First-principles data

PBE+U predicts that Eu6Os8Zn15 (Fm-3m) has a largest spin moment on one atom of 6.710 μB.
PBEsol predicts that Cu2CoSnS4 (Fmm2, orthorhombic) (+3% uniaxial strain along [001]) has a largest spin moment on one atom of 1.838 μB, an energy relative to the unstrained cell of 2.479 meV/atom and a uniaxial stress, positive in tension of 1.560 GPa.
PBEsol gives FeCdO4 (Imma, orthorhombic) (at 9 GPa) a largest spin moment on one atom of 1.630 μB.
PBEsol predicts that CdMnTe2 (Cm, monoclinic) (+1.2% uniaxial strain along [010]) has a largest spin moment on one atom of 4.118 μB, an energy relative to the unstrained cell of 0.522 meV/atom and a uniaxial stress, positive in tension of 0.450 GPa.
LDA predicts that CsVBr3 (P63/mmc, hexagonal) (remark: not the ground state) has a largest spin moment on one atom of 1.909 μB. Experiment gives it an ordered moment of 1.87 μB (for V, at a low temperature, by neutron scattering).
PBE+U predicts that Sr3CrTaO7 (I4mm) has a largest spin moment on one atom of 2.870 μB.
LDA gives RbVNiO6 (Imma, orthorhombic) a largest spin moment on one atom of 0.353 μB.
r2SCAN gives CsK2Ni2F9 (P63/mmc, hexagonal) a largest spin moment on one atom of 1.010 μB.
PBE predicts that LiFePO4 (Fdd2, orthorhombic) has a largest spin moment on one atom of 3.585 μB and an energy relative to the Pnma structure of 51.51 meV/atom. In the lab, LiFePO4 (olivine, Pnma) shows an ordered moment of 3.8 μB (for Fe, neutron diffraction).
PBE predicts that Li2CaMn3O8 (R-3m, rhombohedral) has a largest spin moment on one atom of 2.474 μB.
PBE+U gives HgP2Cr2O8 (Fddd, orthorhombic) a largest spin moment on one atom of 3.690 μB.
PBEsol predicts that VTaO4 (P-4m2, tetragonal) (at 4.5 GPa) (remark: doubtful) has a largest spin moment on one atom of 1.502 μB.
r2SCAN gives La2ScTiO6 (P4/mmm) (at 6 GPa) (remark: doubtful) a largest spin moment on one atom of 0.506 μB.
r2SCAN predicts that LuAgMnO4 (Pbcm, orthorhombic) has a largest spin moment on one atom of 3.020 μB.
PBE+U predicts that Gd3Pt2Ga9 (Immm, orthorhombic) has a largest spin moment on one atom of 6.930 μB.
r2SCAN predicts that Rb2MgFe3F12 (C2/m, monoclinic) has a largest spin moment on one atom of 4.210 μB.